Calculated properties

WC-type ruthenium monoboride was studied in PET-OMAD-S (machine-learned potential), where its C44 equals 153.8 GPa, its Hill-averaged Poisson ratio equals 0.270, its longitudinal wave speed cL in a polycrystal equals 7.453 km/s, its polycrystalline shear wave velocity equals 4.181 km/s and its Debye temperature derived from elastic moduli equals 645.1 K. ordered In0.25Al0.5Ga0.25Te0.25Se0.75 in No. 8 was studied in HSE06+D3(BJ), where its B0 equals 33 GPa. Within WC, CsNCO in No. 160 is found to have a wavenumber of the lowest-lying optical phonon at the Brillouin zone centre (negative if imaginary) of 97.98 cm-1. In2GaTeSe2 in No. 156 (uniaxial strain ∥ [11-20]: +1.6%, transverse dimensions constant) was studied in HISS, where its calculated energy gap equals 0.94 eV. Ga4Al3As7 in No. 160 was studied in HISS, where its mean atomic volume equals 22.5 A^3/atom. ordered In0.5Ga0.5As0.25Sb0.75 in No. 25 (biaxially strained by +1% in the (100) plane) was studied in r²SCAN, where its mean atomic volume equals 30.8 A^3/atom. RhB in I4/mmm was studied in r²SCAN, where its lattice parameter a equals 3.992 Å, its lattice parameter c equals 5.961 Å, its density ρ equals 7.950 g/cm^3, its nearest-neighbor distance averaged over all atoms equals 1.904 Å and its average distance between Rh and its 4 nearest neighbours equals 2.094 Å. Within PBEsol, NiLiZn5 in P4/mmm is found to have a B0 of 86 GPa. Within r²SCAN, BaSeO3 in P21/m is found to have a Debye temperature derived from elastic moduli of 294.7 K. KVCl6 in No. 216 was studied in PBEsol (remark: doubtful), where its electron band mass equals 1.53 m₀. Within HSE06, Cu3Sn4 in No. 12 is found to have a wavenumber of the lowest-lying optical phonon at the Brillouin zone centre (negative if imaginary) of 59.07 cm-1. Within PBEsol, ordered Mo0.25W0.75O3 in No. 6 is found to have a formation energy from the elements of -2.15 eV atom⁻¹. AgHg2GaSe2S2 in No. 8 was studied in PET-MAD-S 1.6 (machine-learned potential), where its wavenumber of the lowest-lying optical phonon at the Brillouin zone centre (negative if imaginary) equals 16.40 cm-1. Within PET-OMat-S (machine-learned potential), Nb6WZn in No. 139 is found to have a wavenumber of the lowest-lying optical phonon at the Brillouin zone centre (negative if imaginary) of 81.44 cm-1. HfCuSn in No. 129 was studied in SevenNet-l3i5 (machine-learned potential) (remark: doubtful: it relaxed to a cell whose proportions differ from the given one's by over 8%), where its B0 equals 96 GPa. MgLu2SnO6 in R-3 was studied in PBEsol, where its electron band mass equals 0.36 m₀. barium metaplumbate in No. 160 was studied in HSE06, where its mean atomic volume equals 15.6 A^3/atom. Experiment gives BaPbO3 (C2/m) a volume of 15.47 Å³/atom (diffraction). Within PBEsol, Au4Cu2Ga in No. 139 is found to have a near-Fermi-level density of states (DOS, window half-width ≈ 0.2 eV) of 0.300 states/eV per atom. Within PBEsol, K2HSBr in No. 11 is found to have an electron band mass of 0.38 m₀. HfTaC2 in Pmmn was studied in r2SCAN+SOC, where its near-Fermi-level density of states (DOS, window half-width ≈ 0.2 eV) equals 0.253 states/eV per atom. Within SevenNet-0 (machine-learned potential), BeHgGeTe4 in No. 82 is found to have an isotropic shear modulus μ (Hill approximation) of 9.69 GPa, a VRH Young's modulus of 25.96 GPa, a C11 of 36.56 GPa, a C12 of 24.77 GPa, a C13 of 21.76 GPa and a C33 of 33.19 GPa. BaLaCuO4 in I4mm was studied in HSE06 (remark: doubtful: it relaxed to a cell whose proportions differ from the given one's by over 8%; without LO-TO splitting), where its ω_max(Γ) equals 591 cm-1. BaPdAlSi2 in No. 107 was studied in r²SCAN, where its mean atomic volume equals 20.8 A^3/atom. Within MACE-MPA-0 (machine-learned potential), Ti3GaC in No. 63 is found to have a mean atomic volume of 14.1 A^3/atom.